Fe2Pd4CuPt (space group Cmmm) (at 8 GPa) was studied in AM05, where its total magnetic moment per atom equals 0.95 Bohr magnetons per atom.

Within DFT (r2SCAN), V2CO (space group P4/mmm, No. 123) (remark: not the ground state; doubtful) is found to have a total magnetic moment per atom of 0.31 Bohr magnetons per atom.

Within DFT-PBEsol, HfTi2Cu3 (space group P-3m1) (on the lattice of HfTi2Zn3) is found to have a total magnetic moment per atom of 0.41 Bohr magnetons per atom.

Within r2SCAN+rVV10, Ca2MnN2 (space group C2/m) is found to have a total magnetic moment per atom of 0.00 Bohr magnetons per atom.

Within DFT-PBEsol, the Fe-Pt-Co compound Fe2Pt3Co (space group C2/m, No. 12) is found to have a total magnetic moment per atom of 1.48 Bohr magnetons per atom.

ilmenite NiTiO3 (space group R-3) (-1.5% uniaxial strain along [0001], other dimensions held) was studied in SCAN+rVV10 (remark: not the ground state), where its total magnetic moment per atom equals 0.40 Bohr magnetons per atom. In experiments on unstrained NiTiO3 (R-3), the saturation moment per atom is 0.446 μB (in a saturating field, 1.5 K, pulsed-field magnetisation).

the Mn-V-Co-Al compound MnVCo6Al4 (space group I4/mmm, No. 139) was studied in DFT (r2SCAN) (remark: doubtful), where its total magnetic moment per atom equals 0.54 Bohr magnetons per atom.

Sr3NiO4 (space group R-3c) was studied in r2SCAN+rVV10, where its total magnetic moment per atom equals 0.25 Bohr magnetons per atom.